Computed values

CdSiN2 [I-42d] (-1.2% biaxial strain in the (001) plane) was studied in SOGGA (remark: without LO-TO splitting), where its highest zone-center phonon frequency equals 910 cm-1.
Within PBEsol, akimotoite (magnesium metasilicate) (remark: without LO-TO splitting) is found to have a highest zone-center phonon frequency of 776 cm-1. Measurements on it find a highest zone-centre phonon of 802 cm⁻¹ (powder, 293 K, Raman spectroscopy).
CuGeSbTe [R3m] was studied in r2SCAN (remark: without LO-TO splitting), where its highest zone-center phonon frequency equals 237 cm-1.
Within HSE06, Sn2NbBa3O9 [P-3m1] (remark: without LO-TO splitting) is found to have a highest zone-center phonon frequency of 720 cm-1.
Within PBEsol, aluminum antimonide (AlSb) (-0.75% biaxial strain in the (110) plane) (remark: without LO-TO splitting) is found to have a highest zone-center phonon frequency of 317 cm-1. In experiments on unstrained AlSb (F-43m), the highest zone-centre phonon is 319 cm⁻¹ (infrared reststrahlen reflectivity).
GaCu2ScO4 [P-3m1] (at 4 GPa) was studied in PBEsol (remark: without LO-TO splitting), where its highest zone-center phonon frequency equals 766 cm-1.
SrPt3Si2 [P6/mmm] (on the lattice of SrPt3Ga2) was studied in PET-MAD-S 1.6 (machine-learned potential) (remark: without LO-TO splitting), where its highest zone-center phonon frequency equals 303 cm-1.
Within PET-MAD-S 1.6 (machine-learned potential), Al3NP2 [P63mc] (remark: without LO-TO splitting) is found to have a highest zone-center phonon frequency of 738 cm-1.
Within PBEsol, BiCdAg [C2/m] (on the lattice of AgZnBi) (remark: without LO-TO splitting) is found to have a highest zone-center phonon frequency of 190 cm-1.
RbHI2 [I4/mcm] was studied in sX-LDA (remark: without LO-TO splitting), where its highest zone-center phonon frequency equals 725 cm-1.
Within SevenNet-0 (machine-learned potential), Zr4TiMoN6 [P3m1] (remark: without LO-TO splitting) is found to have a highest zone-center phonon frequency of 501 cm-1.
InPdRuLi [F-43m] was studied in HSE06 (remark: without LO-TO splitting), where its highest zone-center phonon frequency equals 375 cm-1.
ZnTiN2 [I-42d] (+2.25% shear strain between [001] and [100]) was studied in r2SCAN (remark: without LO-TO splitting), where its highest zone-center phonon frequency equals 772 cm-1.
Within HSE06, ordered RbLi2P0.5Sb0.5 [Pmm2] (remark: without LO-TO splitting) is found to have a highest zone-center phonon frequency of 457 cm-1.
Within r2SCAN, LaAl2Si2 [P-3m1] (remark: without LO-TO splitting) is found to have a highest zone-center phonon frequency of 367 cm-1.
magnesium silver antimonide (MgAgSb) [P63mc] was studied in PET-OMAD-S (machine-learned potential) (remark: without LO-TO splitting), where its highest zone-center phonon frequency equals 194 cm-1.
Within PBEsol, YbNi4Zn [F-43m] (remark: without LO-TO splitting) is found to have a highest zone-center phonon frequency of 353 cm-1.
AlBaGeF [P4/nmm] was studied in HSE03 (remark: without LO-TO splitting), where its highest zone-center phonon frequency equals 329 cm-1.
WNb2 [I4/mmm] was studied in PBEsol (remark: without LO-TO splitting), where its highest zone-center phonon frequency equals 238 cm-1.
Cr5W3 [P4/mmm] was studied in HSE06 (remark: without LO-TO splitting), where its highest zone-center phonon frequency equals 374 cm-1.
Cu4Ni [I4/m] (+1.2% biaxial strain in the (001) plane) was studied in HSE06 (remark: without LO-TO splitting), where its highest zone-center phonon frequency equals 224 cm-1.
ZrK2H6 [P-62m] was studied in WC (remark: without LO-TO splitting), where its highest zone-center phonon frequency equals 1382 cm-1.
Within LDA, ordered PbHg0.5Zn0.5Te2 [Pmm2] (remark: doubtful: it relaxed to a cell whose proportions differ from the given one's by over 8%; without LO-TO splitting) is found to have a highest zone-center phonon frequency of 189 cm-1.
PbCa2Br6 [C2/m] (-1.2% biaxial strain in the (001) plane) was studied in HSE06+D3(BJ) (remark: without LO-TO splitting), where its highest zone-center phonon frequency equals 238 cm-1.
Within PBEsol, Ti2Ge3C5 [R3m] (remark: without LO-TO splitting) is found to have a highest zone-center phonon frequency of 748 cm-1.
KRbMg2Bi2 [P4mm] was studied in r2SCAN (remark: without LO-TO splitting), where its highest zone-center phonon frequency equals 249 cm-1.
CaN6 [Fddd] was studied in PBEsol (remark: without LO-TO splitting), where its highest zone-center phonon frequency equals 2175 cm-1.
Within r2SCAN, Cd6SSe2Te3 [P3m1] (remark: without LO-TO splitting) is found to have a highest zone-center phonon frequency of 273 cm-1.
Within PET-MAD-S 1.6 (machine-learned potential), SnAuSb [P3m1] (at 1.5 GPa) (remark: doubtful: it relaxed to a cell whose proportions differ from the given one's by over 8%; without LO-TO splitting) is found to have a highest zone-center phonon frequency of 143 cm-1.
Cu2BaS2 [I41/amd] was studied in r2SCAN (remark: without LO-TO splitting), where its highest zone-center phonon frequency equals 394 cm-1.
ordered Rb0.5Cs0.5ZnAs [P-3m1] was studied in SevenNet-l3i5 (machine-learned potential) (remark: without LO-TO splitting), where its highest zone-center phonon frequency equals 202 cm-1.
In5Ga2Sb3As4 [R3m] (-1.2% uniaxial strain along [0001]) was studied in CHGNet 0.3.0 (machine-learned potential) (remark: without LO-TO splitting), where its highest zone-center phonon frequency equals 169 cm-1.